First-principles data

- rhombohedral GeSSnTe (R3m, no. 160): r2SCAN atomic volume 26.8 Å3/atom
- orthorhombic MnNi2 (Immm, no. 71): AM05 (remark: not the ground state) atomic volume 10.3 Å3/atom
- rhombohedral Co3NiSi6W2 (R3m, no. 160): MACE-MPA-0 (machine-learned potential) atomic volume 13.7 Å3/atom
- monoclinic BePSbSn (Cc, no. 9): PET-OMAD-S (machine-learned potential) atomic volume 23.1 Å3/atom
- orthorhombic BiO4Sc (Cmmm, no. 65), (010) biaxial strain, ε = +0.5%: LDA atomic volume 12.6 Å3/atom
- rhombohedral C4CrTiV2 (R3m, no. 160), (0001) biaxial strain, ε = +0.75%: r2SCAN atomic volume 9.1 Å3/atom
- tetragonal Ag3Ti4ZnZr4 (I4mm, no. 107): SevenNet-l3i5 (machine-learned potential) atomic volume 19.1 Å3/atom
- cubic NbPt2 (Fd-3m, no. 227): LDA atomic volume 16.0 Å3/atom [experiment: NbPt2 (Immm): volume = 15.60 Å³/atom (diffraction)]
- MnAg5Al (P4/mmm): SevenNet-l3i5 (machine-learned potential) (remark: doubtful: it relaxed to a cell whose proportions differ from the given one's by over 8%) atomic volume 18.4 Å3/atom
- tetragonal Ga5N4P (I-4m2, no. 119), (001) biaxial strain, ε = +0.5%: SevenNet-0 (machine-learned potential) atomic volume 13.5 Å3/atom
- rhombohedral CdHg3S2Te2 (R3m, no. 160), under uniaxial strain of +2% in the [1-100] direction: MS-PBEl atomic volume 31.1 Å3/atom
- SrMg4O5 (C2/m), +3% biaxial strain in the (001) plane: PET-OMat-S (machine-learned potential) atomic volume 11.8 Å3/atom